DFT results

Formula, Space group, System, Method, Remark, Theoretical energy gap [eV], lab value
Ti4IrCu, "P4/mmm, no. 123", -, DFT-HSE06, -, 0.00, -
hcp Ta, -, -, DFT-HSE06, -, 0.00, "Ta (Im-3m): band gap 0 eV (a metal, no gap)"
MgY3Al2, P4/mmm, -, OFR2, -, 0.00, -
TiTcNiAl, "F-43m, no. 216", -, mBEEF, -, 0.00, -
SrCo2Ga, Pmmn, -, DFT-PBEsol, -, 0.00, -
NbIrSi, "F-43m, no. 216", -, DFT-HSE06, -, 1.20, -
Ca2ZnCdP2, "Cm, no. 8", 1 + 1 superlattice, HSE12, -, 1.59, -
LaNiSiN, "P4/nmm, no. 129", -, PBEsol+DMFT, -, 0.00, -
Hf3Te2Se, "R32, no. 155", -, DFT-HSE06, -, 0.00, -
DyCo2BC, "I4mm, no. 107", -, DFT-r2SCAN, -, 0.00, -
MnCuCo4Sn2, P4/mmm, 1 + 1 superlattice, DFT-r2SCAN, doubtful: it relaxed to a cell whose proportions differ from the given one's by over 8%, 0.00, -
Ti2MgZnGa2, "P-3m1, no. 164", 2 + 2 superlattice, DFT (LDA), -, 0.00, -
Cu3FeS4, "P-43m, no. 215", -, PBEsol+DMFT, -, 0.00, -
AlAs, "P4_2/mnm, no. 136", -, sX-LDA, -, 1.69, "AlAs (cubic, F-43m): band gap 2.16 eV (indirect)"
MoWCr10, Pmmm, 1 + 1 superlattice, r2SCAN+rVV10, -, 0.00, -
PbZnSeTe, -, sheet, HSE06+D3, -, 1.96, -
MgAl2Se2S2, "P-4, no. 81", 2 + 2 superlattice, B3LYP, -, 4.46, -
SrCaPd4Al2, "P2_1/m, no. 11", 2 + 2 superlattice, DFT-PBEsol, -, 0.00, -
TaTiIr2Rh2Zn2, "P-4m2, no. 115", 1 + 1 superlattice, DFT-PBEsol, -, 0.00, -
VNiGe, "P-6m2, no. 187", -, DFT-PBEsol, -, 0.00, -
PtGeO, "Pca2_1, no. 29", -, LAK, -, 1.54, -
AlGaS2Te, Pmm2, 2 + 2 superlattice, TASK, -, 3.26, -
Ti3MoCu2, P4/mmm, -, DFT-HSE06, -, 0.00, -
Ti2W2Co2CuAg, "Pm, no. 6", 2 + 2 superlattice, DFT-HSE06, -, 0.00, -